| crystal | space group | system | functional | result | measured |
|---|---|---|---|---|---|
| tetragonal NaAg2Sb | I-42d, no. 122 | - | r2SCAN+rVV10 | E_f 0.08 eV atom⁻¹ | - |
| monoclinic Sr2CaWO6 | C2/m, no. 12 | - | r²SCAN | mass per unit volume 5.92 g/cm³; energy above the convex hull of competing phases 10 meV/atom; cohesive energy per atom 6.12 eV atom⁻¹ | - |
| SrMnF6 | R-3m | - | HSE | band gap narrowing due to parallel spin alignment (HSE06) 0.09 eV; HSE06 electronic gap with all magnetic moments aligned parallel 5.18 eV | - |
| tetragonal K3CuGe4 | P-4m2, no. 115 | - | GGA-PBE | mass per unit volume 3.17 g/cm³; energy above the convex hull of competing phases 45 meV/atom; cohesive energy per atom 2.79 eV atom⁻¹ | - |
| rhombohedral TlCrO2 | R-3m, no. 166 | - | r²SCAN | mass per unit volume 9.10 g/cm³; energy above the convex hull of competing phases 109 meV/atom; cohesive energy per atom 4.48 eV atom⁻¹; density of states at the Fermi energy 0.31 per eV per atom | - |
| monoclinic SrV8O20 | P2, no. 3 | - | r2SCAN+U | largest atomic magnetic moment 0.62 μ_B; magnetic polarization J 0.00 T; ferromagnetic stabilization energy relative to the lowest competing magnetic order -10 meV per magnetic atom | - |
| tetragonal Sc5In3N | I4/mcm, no. 140 | no spin | GGA-PBE | mean atomic volume 22.0 A^3/atom | - |
| tetragonal ZnMnO2 | I-42d, no. 122 | start: HSE06 | DFT (HSE06) | bandgap of the HSE06 calculation used as input to G0W0 2.13 eV | - |
| orthorhombic SrZrF6 | Cmme, no. 67 | - | r²SCAN | mean atomic volume 13.8 A^3/atom | - |
| monoclinic Ca4Zr3Nb2F30 | C2/m, no. 12 | - | PBE0 | total magnetic moment per atom 0.00 μB/atom | - |
| HfMoSi | P-62m | - | GGA-PBE | bulk modulus B_0 183 GPa | - |
| trigonal Li7Pt2As3 | P3m1, no. 156 | - | GGA-PBE | total magnetic moment per atom 0.00 μB/atom | - |
| hexagonal LiI | P63mc, no. 186 | - | HSE | theoretical band gap E_g 5.47 eV | LiI (P63mc): optical gap = 6.12 eV (film, exciton spectrum) |
| tetragonal GdYb4O5 | I4/m, no. 87 | - | r²SCAN | total magnetic moment per atom 0.00 μB/atom | - |
| orthorhombic GdSI | Pmmn, no. 59 | - | r2SCAN+D3 | largest atomic magnetic moment 6.96 μ_B; magnetic polarization J 0.00 T; ferromagnetic stabilization energy relative to the lowest competing magnetic order -3 meV per magnetic atom | - |
| antifluorite Na2S | - | - | GGA-PBE | mass per unit volume 1.83 g/cm³; energy above the convex hull of competing phases -522 meV/atom; cohesive energy per atom 2.82 eV atom⁻¹ | density = 1.856 g/cm³ (C1), cohesive energy = 207.4 kcal/mol (antifluorite) |